Simulation summary

1. UCuP2 in No. 139, +4.5% biaxial strain in the (001) plane, other dimensions held: PBEsol magnetization M 0.4 μ_B/atom; vs experiment: unstrained UCuP2 (I4/mmm): saturation moment per atom = 0.245 μB (single crystal, magnetisation)
2. CrPb in No. 198: r2SCAN (remark: not the ground state) E_f 0.4 eV atom⁻¹
3. wurtzite-stannite MgCu2SiSe4, +1.5% biaxial strain in the (010) plane: r2SCAN electron band mass 0.16 m₀
4. K4AuI2Cl in No. 10: BEEF-vdW (remark: doubtful: it includes the strain energy of another functional's geometry) relative energy vs. P-1 ordering -4.639 meV/atom
5. Pb5Sn3 in No. 123: rev-vdW-DF2 (remark: doubtful) density of states within about 0.2 eV of the Fermi energy 0.444 states/eV per atom
6. CClN in I4mm: rVV10 elastic tensor component C11 6.37 GPa, elastic tensor component C12 8.23 GPa, elastic tensor component C13 1.46 GPa, elastic tensor component C33 63.33 GPa, elastic tensor component C44 -1.43 GPa
7. C12H4Br4Se2S4 in No. 2, on the lattice of C12H4I4Se2S4: HSE06 calculated smallest direct gap 0.265 eV
8. AuPTe in Cm, +2.4% uniaxial strain along [010]: HSE06 (remark: doubtful) mean magnitude of the group velocity on the Fermi surface 7.535 10⁵ m/s
9. Cu2CdGeTe4 in I-42m, -1.2% biaxial strain in the (001) plane: r2SCAN (001) out-of-plane strain 1.488 %
10. CdZn2SeTe2 in No. 156: Stillinger-Weber (force field) average volume per atom 28 Å3/atom
11. La2Co2Pb in R-3m, on the lattice of La2Co2Ge: r2SCAN+rVV10 density of states within about 0.2 eV of the Fermi energy 0.840 states/eV per atom
12. γ-tellurium dioxide in No. 19: rVV10 (remark: doubtful: it relaxed to a cell whose proportions differ from the given one's by over 8%) electron band mass 0.64 m₀